With DFT (r2SCAN), we obtain for NbTaC in No. 11 an average Nb-site bond length (3 nearest neighbors) of 2.200 angstrom.

Calculations on AgYAl in No. 194 with MACE-MPA-0 (machine-learned potential) yield an E_f of -0.4 eV per atom.

With hybrid DFT (HSE06), we obtain for Nb5Al3 in No. 65 a lowest ω_opt(Γ) (< 0 if imaginary) of 146.7 1/cm.

Calculations on In3AlGa2Sb6 in P31m with DFT (PBEsol) yield an isotropic aggregate VP of 3.779 km s⁻¹, a vt (polycrystal) of 2.080 km s⁻¹ and a Debye temperature from elastic constants of 218.3 K.

Calculations on Ti2CuAl3 in R-3m with hybrid DFT (HSE06) yield an average volume per atom of 15 A^3/atom.

Calculations on MgHg2S3 in No. 9 with DFT (r2SCAN) yield an average Mg-site bond length (4 nearest neighbors) of 2.451 angstrom.

With PET-MAD-S 1.6 (machine-learned potential), we obtain for Co2RhNi3Mg6 in Immm (+2% biaxial strain in the (001) plane, other dimensions held) an energy difference ΔE with respect to the unstrained lattice of 7.856 meV/atom and an average in-plane stress (tensile positive) of 4.370 GPa.

Calculations on CuAg in No. 141 with hybrid DFT (HSE06) yield a lowest ω_opt(Γ) (< 0 if imaginary) of 110.6 1/cm.

Calculations on TaV2SiC4 in No. 156 ((10-10) in-plane biaxial strain of +1%) with r²SCAN+SOC yield an average DOS within approximately ±0.2 eV of the Fermi level of 0.585 states/eV per atom, an energy difference ΔE with respect to the unstrained lattice of 2.848 meV/atom and an average in-plane stress (tensile positive) of 3.787 GPa.

With AM05, we obtain for CoGeSi in P21/m an average volume per atom of 13 A^3/atom.

With DFT (PBEsol), we obtain for NaRhSe2 in No. 160 a calculated band-gap energy of 0.5 eV.

Calculations on Pt6AuSb in No. 225 with SG4 yield a lowest ω_opt(Γ) (< 0 if imaginary) of 30.56 1/cm.

Calculations on ScNbO4 in P21/c with RS-DDH yield a calculated band-gap energy of 3.8 eV. When ScNbO4 (monoclinic wolframite-type, P2/c) is measured, the band gap is 4.8 eV (powder, UV-vis diffuse reflectance).

With hybrid DFT (HSE06), we obtain for CaPdGeSi2 in I4mm an average DOS within approximately ±0.2 eV of the Fermi level of 0.240 states/eV per atom, a G_VRH of 31.14 GPa, a Hill-averaged Young's modulus of 84.09 GPa, a single-crystal elastic constant C11 of 115.7 GPa, a single-crystal elastic constant C12 of 78.66 GPa and a single-crystal elastic constant C13 of 80.85 GPa.

Calculations on Y4Ti4SiGe3 in No. 107 with MACE-MPA-0 (machine-learned potential) yield an incompressibility of 83 GPa.

With DFT (PBEsol), we obtain for CsK2LiCl4 in No. 65 an E_f of -1.9 eV per atom.

Calculations on Hf2Co3Al in No. 65 with DFT (PBEsol) yield a total magnetic moment per atom of 0.3 μ_B/atom.

Calculations on NbRh3 in No. 221 with AM05 yield an average DOS within approximately ±0.2 eV of the Fermi level of 0.556 states/eV per atom and an average vF of 5.324 10⁵ m/s.

With HSE06+D3(BJ), we obtain for TaNb3Se2 in P4mm (-1.5% biaxial strain in the (001) plane) a calculated band-gap energy of 0.0 eV.

Calculations on stishovite (SiO2) (uniaxial strain ∥ [100]: -3%) with LDA (VWN) yield a calculated smallest valence-to-conduction band gap at the same k-point of 5.730 eV. In the lab, unstrained SiO2 (P42/mnm) shows an optical gap of 8.75 eV (single crystal, 290 K, optical absorption threshold).

Calculations on ZnTiGa2 in No. 123 with DFT-LDA yield an average DOS within approximately ±0.2 eV of the Fermi level of 0.259 states/eV per atom and an average vF of 7.315 10⁵ m/s.

With hybrid DFT (HSE06), we obtain for Cu3Ti in No. 225 an incompressibility of 140 GPa.

With DFT (PBEsol), we obtain for Ba2PbSnO6 in C2/m (remark: without LO-TO splitting) a highest optical phonon frequency at Γ of 661 1/cm.

With MACE-MPA-0 (machine-learned potential), we obtain for Sr2MnO2F2 in I4/mmm (on the lattice of Sr2CuO2F2) a lowest ω_opt(Γ) (< 0 if imaginary) of 114.5 1/cm.